DFT results

PET-OMat-S (machine-learned potential) run on tetragonal Zr7Mo (I4/mmm) finished: volume = 22 Å³/atom
hybrid DFT (HSE06) run on tetragonal CsKCa2As2 (P4mm) finished: energy of formation = -0.9 eV/atom
SevenNet-l3i5 (machine-learned potential) run on monoclinic Pd2AuIn4 (C2/m) finished: energy of formation = -0.4 eV/atom
DFT (LDA) run on VReFe4 (F-43m), -1% biaxial strain in the (001) plane finished: density of states within about 0.2 eV of the Fermi level = 1.302 states/eV per atom, spin polarisation near the Fermi level = 25.89 %, largest spin moment on one atom = 0.801 μB, magnetocrystalline anisotropy (positive for an easy axis) = -0.008 meV/atom, magnetocrystalline anisotropy per volume (positive for an easy axis) = -0.118 MJ/m³, orbital moment of the most magnetic element = 0.021 μB
SevenNet-l3i5 (machine-learned potential) run on orthorhombic Mn5Pt (Pmmm) (remark: without LO-TO splitting) finished: top optical phonon = 363 cm-1
DFT (LDA) run on orthorhombic CH3GeNO (Pnma), at 6 GPa finished: hole mass (harmonic mean over directions) = 2.170 m_e
rVV10 run on trigonal Ba2CdZnO2S2 (P3m1) finished: shear modulus (Hill average) = 22.52 GPa, Young's modulus (Hill average) = 59.71 GPa, elastic constant C11 = 89.10 GPa, elastic constant C12 = 48.38 GPa, elastic constant C13 = 41.46 GPa
DFT-PBEsol run on tetragonal CdZn4O5 (I4/mmm) finished: density of states within about 0.2 eV of the Fermi level = 0.020 states/eV per atom
DFT (r2SCAN) run on monoclinic In3Sc2N5 (C2/m) finished: computed smallest direct gap = 2.224 eV
hybrid DFT (HSE06) run on chalcopyrite ZnGeAs2 (I-42d), +0.8% uniaxial strain along [100] finished: volume = 23 Å³/atom; vs expt.: unstrained ZnGeAs2 (I-42d): volume 22.40 Å³/atom (diffraction)
hybrid DFT (HSE06) run on NbPd2 (Immm), at 3 GPa finished: computed band gap = 0.0 eV
DFT-PBEsol run on chalcopyrite CuGaTe2 (I-42d) finished: computed smallest direct gap = 0.361 eV; vs expt.: band gap 1.24 eV (at about 300 K)
hybrid DFT (HSE06) run on rhombohedral Pd3Ni3Ag2AuSn6 (R3), +1% isotropic strain within the (10-10) plane finished: volume = 18 Å³/atom
DFT-PBEsol run on CuZnTe2 (P3m1) finished: reflectance at 589 nm = 10.75 %, refractive index at 589 nm = 1.903, extinction coefficient at 589 nm = 0.318, refractive index at 193 nm = 1.434, extinction coefficient at 193 nm = 2.197
optPBE-vdW run on rhombohedral La3Se4 (R-3m) finished: density of states within about 0.2 eV of the Fermi level = 0.382 states/eV per atom
DFT (LDA) run on tetragonal Ca2HfO4 (I4/mmm) finished: computed smallest direct gap = 3.720 eV